Computed values

CuMg2 (space group Fddd, No. 70) (uniaxial strain ∥ [010]: -2%) was studied in PET-OMat-S (machine-learned potential), where its volume per atom equals 17.8 Å3/atom. In the lab, unstrained CuMg2 (Fddd) shows a volume of 18.22 Å³/atom (diffraction).
Within B3LYP, half-Heusler BiCoZr (uniaxial strain ∥ [110]: +1.5%) is found to have a calculated smallest valence-to-conduction band gap at the same k-point of 2.792 eV.
Within DFT (PBEsol), lithium zirconium nitride (space group P-3m1, No. 164) is found to have a volume per atom of 10.0 Å3/atom.
Al2Mo (space group P4/mmm, No. 123) (under biaxial strain of +1.5% in the (001) plane) was studied in DFT (PBEsol), where its near-Fermi-level density of states (DOS, window half-width ≈ 0.2 eV) equals 0.493 states/eV per atom, its mean magnitude of the group velocity on the Fermi surface equals 4.058 10⁵ m/s, its strain energy equals 5.204 meV/atom and its average in-plane stress (tensile positive) equals 2.960 GPa.